Calculated properties

Calculations on MgMn2O3 (#71) (on the lattice of MgCu2O3) with r2SCAN meta-GGA yield a net magnetization of 1.66 μ_B/atom.
Calculations on VAu (#129) with DFT-LDA yield a net magnetization of 0.00 μ_B/atom.
Calculations on L10 FeCo with mBEEF yield a net magnetization of 2.40 μ_B/atom. Measurements on FeCo (CsCl type (B2), Pm-3m) find a saturation moment per atom of 2.35 μB (atomically ordered).
With PBEsol+SOC, we obtain for CaMn2Sn2 (#139) (on the lattice of BaMn2Sn2) a net magnetization of 0.00 μ_B/atom.
Calculations on C15 LaCo2 (Fd-3m) with DFT (PBEsol) yield a net magnetization of 0.15 μ_B/atom.
Calculations on LaCo3Pd2 (Cmmm) with HISS yield a net magnetization of 0.97 μ_B/atom.
Calculations on Sc2CrN3 (#139) with HSE06 hybrid DFT (remark: not the ground state) yield a net magnetization of 0.50 μ_B/atom.
With HSE06 hybrid DFT, we obtain for ZrFe4Au (F-43m) a net magnetization of 1.69 μ_B/atom.
With WC, we obtain for Mn2CoSn (#216) (+2% biaxial strain in the (111) plane) (remark: doubtful: the run may have ended in a false, metastable or unconverged electronic or spin state) a net magnetization of 1.96 μ_B/atom. In experiments on unstrained Mn2CoSn (F-43m), the saturation moment per atom is 0.745 μB (polycrystal, 5 K, SQUID).
With r²SCAN+SOC, we obtain for VRhSb (F-43m) (at 2.5 GPa) a net magnetization of 0.33 μ_B/atom.
With r2SCAN meta-GGA, we obtain for Nd2PtPdP2 (#187) (on the lattice of La2PtPdP2) a net magnetization of 1.12 μ_B/atom.
With r²SCAN+SOC, we obtain for Na2TiCrSe4 (#10) a net magnetization of 0.50 μ_B/atom.
With BEEF-vdW, we obtain for Mg2Co3In (#65) (on the lattice of Mg2Rh3In) a net magnetization of 0.46 μ_B/atom.
With MVS, we obtain for BaCrF6 (#166) a net magnetization of 0.25 μ_B/atom.
Calculations on MnCrB2 (#38) (on the lattice of WCrB2) with TPSS yield a net magnetization of 0.68 μ_B/atom.
With HSE06 hybrid DFT, we obtain for GdNiAs (P63/mmc) (on the lattice of LaNiAs) a net magnetization of 2.36 μ_B/atom.